First-principles data

We ran SCAN+rVV10 on CdZn4O5 (I4/mmm) (-2% biaxial strain in the (001) plane) (remark: doubtful: the gap is so narrow that the bands may be crossed or inverted) and found that its theoretical band gap is 0.10 eV.
We ran vdW-DF3-opt2 on HfAg2BeS4 (I-42m) and found that its theoretical band gap is 1.79 eV.
When Mn3Fe2Co2 (Fmmm) (+2.4% uniaxial strain along [001]) is calculated with PBEsol+DMFT, the largest lasting moment of a d shell in the paramagnet is 3.384 μB and the largest instantaneous moment of a d shell is 3.586 μB.
When PtFe2 (P-3m1) is calculated with DFT (PBEsol), the magnetic moment is 2.01 μB per atom.
We ran DFT (PBEsol) on AlMo2Ti3 (P4/mmm) (P = 12 GPa) and found that its volume is 14.6 Å³ per atom.
When Co3CuAl6 (P3m1) is calculated with DFT (PBEsol), the theoretical band gap is 0.00 eV.
We ran HSE12 on Pb2CuAgBa (P4/nmm) and found that its density of states within about 0.2 eV of the Fermi level is 0.414 states/eV per atom.
We ran HISS on Zn3Hg2STe4 (R3m) and found that its electron effective mass is 0.12 electron masses.
We ran MACE-MPA-0 (machine-learned potential) on Ba2CoMoO6 (Fm-3m) and found that its volume is 14.0 Å³ per atom. Experimentally, it has a volume of 13.22 Å³/atom (diffraction).
We ran SevenNet-0 (machine-learned potential) on Ga2Ni4ZrHf3Sb2 (C2) (uniaxially strained by -1.2% along [001]) and found that its energy relative to the unstrained cell is 1.129 meV/atom and its uniaxial stress, positive in tension is -1.702 GPa.
We ran PET-MAD-S 1.6+D3(BJ) (machine-learned potential) on AgLi3Cl4 (R3m) and found that its bulk modulus is 28 GPa.
We ran SevenNet-0 (machine-learned potential) on PbSrK2Si2O7 (P3) and found that its volume is 17.7 Å³ per atom.
We ran DD-PBE0 on h-WO3 (P6/mmm) and found that its theoretical smallest direct gap is 2.286 eV. Experimentally, WO3 (P21/c) has a smallest direct gap of 3.5 eV (direct optical gap, photoelectrochemical).
When Cu3Co5 (R-3m) ((0001)-plane biaxial strain: +0.75%) is calculated with EAM (force field), the volume is 11.5 Å³ per atom.
When SnMg2SiN4 (I-42m) (P = 3 GPa) is calculated with optB88-vdW, the hole mass (harmonic mean over directions) is 1.401 m_e.
When C9H4Cl3IO (P-1) is calculated with MN15, the theoretical band gap is 6.15 eV.
When C4H8N2O2Se (P-1) is calculated with rVV10, the formation energy is -0.16 eV per atom.
When Ni3Sr2O8 (C2/m) is calculated with DFT (r2SCAN), the formation energy is -1.65 eV per atom.
We ran HLE16 on Sc2Ge2S7 (C2/m) and found that its electron effective mass is 0.35 electron masses.
We ran DFT (r2SCAN) on InBPSb (P2221) and found that its formation energy is 0.22 eV per atom.
We ran DFT (PBEsol) on SrCaPd2CuGe3 (P1) (+2% uniaxial strain along [001]) and found that its density of states within about 0.4 eV of the Fermi level is 0.574 states/eV per atom, its energy relative to the unstrained cell is 1.189 meV/atom and its uniaxial stress, positive in tension is 1.128 GPa.
We ran DFT (r2SCAN) on TaAg2LiSe4 (P-42m) and found that its lowest optical phonon at the zone centre (negative if imaginary) is 44.53 cm⁻¹.
When TiBaO3 (Pm-3m) (at the lattice parameters of BaTaO3) is calculated with WC, the shear modulus (Hill average) is 99.96 GPa, the Young's modulus (Hill average) is 240.8 GPa, the elastic constant C11 is 240.3 GPa, the elastic constant C12 is 83.40 GPa and the elastic constant C44 is 117.5 GPa. In the lab, unstrained TiBaO3 (cubic, Pm-3m) shows a Young's modulus of 120 GPa (ceramic, above Tc), a C11 of 214 GPa, a C12 of 140 GPa and a C44 of 108 GPa (single crystal, paraelectric phase). In the lab, unstrained TiBaO3 (tetragonal, P4mm) shows a shear modulus of 67 GPa (polycrystal, 293 K, isotropic average from single-crystal data).
We ran DFT (r2SCAN) on Ga2AgS3Cl (Cm) and found that its bulk modulus is 34 GPa.